First-principles data

Rh2O3(II)-type indium oxide / r²SCAN+D3(BJ)-ATM (remark: without LO-TO splitting) / highest-frequency Γ mode without LO–TO splitting: 624 cm-1; vs observed: In2O3 (cubic bixbyite, Ia-3): highest zone-centre phonon 636.2 cm⁻¹ (single crystal, 10 K, Raman spectroscopy)
Be2Cd3SeS4 (space group Cm) / DFT-PBEsol (remark: without LO-TO splitting) / highest-frequency Γ mode without LO–TO splitting: 545 cm-1
Sr2Mg2HfScAu4 (space group C222) / PET-OMat-S (machine-learned potential) (remark: without LO-TO splitting) / highest-frequency Γ mode without LO–TO splitting: 262 cm-1
LaPt5Al2 (space group I4/mmm) / PET-OMat-S (machine-learned potential) (remark: without LO-TO splitting) / highest-frequency Γ mode without LO–TO splitting: 331 cm-1
Mo3Ir (space group Pm-3n) / BEEF-vdW (remark: without LO-TO splitting) / highest-frequency Γ mode without LO–TO splitting: 261 cm-1
Cs2IrClBr5 (space group I4mm) / DFT (r2SCAN) (remark: without LO-TO splitting) / highest-frequency Γ mode without LO–TO splitting: 283 cm-1
L12 TiIr3 (space group Pm-3m), +1% biaxial strain in the (111) plane / DFT-PBEsol (remark: without LO-TO splitting) / highest-frequency Γ mode without LO–TO splitting: 218 cm-1
Sr2ZnO2Br2 (space group C2/m) / r²SCAN+D3(BJ)-ATM (remark: without LO-TO splitting) / highest-frequency Γ mode without LO–TO splitting: 699 cm-1
CsLuSTe (space group R3m), lattice fixed to that of CsLaSTe / DFT (r2SCAN) (remark: without LO-TO splitting) / highest-frequency Γ mode without LO–TO splitting: 189 cm-1
Ba2TlSbO6 (space group I4/m), at a pressure of 8 GPa / PET-OMAD-S (machine-learned potential) (remark: without LO-TO splitting) / highest-frequency Γ mode without LO–TO splitting: 729 cm-1
zinc-blende gallium nitride (space group F-43m), +3% [110]/[001] shear strain / DFT (r2SCAN) (remark: without LO-TO splitting) / highest-frequency Γ mode without LO–TO splitting: 556 cm-1; vs observed: unstrained GaN (F-43m): highest zone-centre phonon 552 cm⁻¹
antiperovskite Ca3SnO (space group Pm-3m), +2.25% biaxial strain in the (110) plane, other dimensions held / DFT (r2SCAN) (remark: without LO-TO splitting) / highest-frequency Γ mode without LO–TO splitting: 282 cm-1
CaNi4AsP2 (space group P4/mmm) / PET-OMat-S (machine-learned potential) (remark: without LO-TO splitting) / highest-frequency Γ mode without LO–TO splitting: 342 cm-1
Cs2PbF2At2 (space group I4/mmm), at 1.5 GPa / DFT-PBEsol (remark: without LO-TO splitting) / highest-frequency Γ mode without LO–TO splitting: 153 cm-1
CaMg2Cd3 (space group P4/mmm) / DFT-PBEsol (remark: without LO-TO splitting) / highest-frequency Γ mode without LO–TO splitting: 199 cm-1
CsK2Rb2F5 (space group C2/m), -3% axial strain in the [001] direction / DFT-PBEsol (remark: without LO-TO splitting) / highest-frequency Γ mode without LO–TO splitting: 243 cm-1
AgCuZnSiSe4 (space group I-4) / hybrid DFT (HSE06) (remark: without LO-TO splitting) / highest-frequency Γ mode without LO–TO splitting: 415 cm-1
TiCr2 (space group Fd-3m), +3.38% [001]/[110] shear strain / hybrid DFT (HSE06) (remark: without LO-TO splitting) / highest-frequency Γ mode without LO–TO splitting: 409 cm-1
Ba3LaC4 (space group I4/mmm) / MACE-MPA-0 (machine-learned potential) (remark: doubtful: it relaxed to a cell whose proportions differ from the given one's by over 8%; without LO-TO splitting) / highest-frequency Γ mode without LO–TO splitting: 391 cm-1
SrRuIrAs2 (space group I-4m2) / DFT-PBEsol (remark: without LO-TO splitting) / highest-frequency Γ mode without LO–TO splitting: 261 cm-1
AsP (space group P-3m1) / rVV10 (remark: without LO-TO splitting) / highest-frequency Γ mode without LO–TO splitting: 396 cm-1
Hf3S3Se2Te (space group P3m1) / r²SCAN+D3(BJ) (remark: without LO-TO splitting) / highest-frequency Γ mode without LO–TO splitting: 318 cm-1
Ti3V3C5N (space group P4/mmm) / MACE-MPA-0 (machine-learned potential) (remark: without LO-TO splitting) / highest-frequency Γ mode without LO–TO splitting: 659 cm-1
Ru2PtAg (space group Pmmm) / DFT-PBEsol (remark: without LO-TO splitting) / highest-frequency Γ mode without LO–TO splitting: 217 cm-1
LuYO3 (space group P21/m) / MACE-MPA-0 (machine-learned potential) (remark: without LO-TO splitting) / highest-frequency Γ mode without LO–TO splitting: 604 cm-1
NbCdCl4 (space group C2/m) / HSE06+D3(BJ) (remark: without LO-TO splitting) / highest-frequency Γ mode without LO–TO splitting: 351 cm-1
La2Ni8SiGe (space group Immm) / DFT-PBEsol (remark: without LO-TO splitting) / highest-frequency Γ mode without LO–TO splitting: 358 cm-1
3R delafossite YCuO2 / DFT (r2SCAN) (remark: without LO-TO splitting) / highest-frequency Γ mode without LO–TO splitting: 679 cm-1
CoAg7 (space group I4/mmm) / MACE-MPA-0 (machine-learned potential) (remark: not the ground state; without LO-TO splitting) / highest-frequency Γ mode without LO–TO splitting: 159 cm-1
LiTaF6 (lithium hexafluorotantalate) (space group Fm-3m) / DFT (r2SCAN) (remark: without LO-TO splitting) / highest-frequency Γ mode without LO–TO splitting: 714 cm-1
LiScC (space group F-43m) / PET-OMAD-S+D3(BJ) (machine-learned potential) (remark: without LO-TO splitting) / highest-frequency Γ mode without LO–TO splitting: 504 cm-1
CaPtGe (space group Imm2), at a pressure of 4.5 GPa / DFT-PBEsol (remark: without LO-TO splitting) / highest-frequency Γ mode without LO–TO splitting: 251 cm-1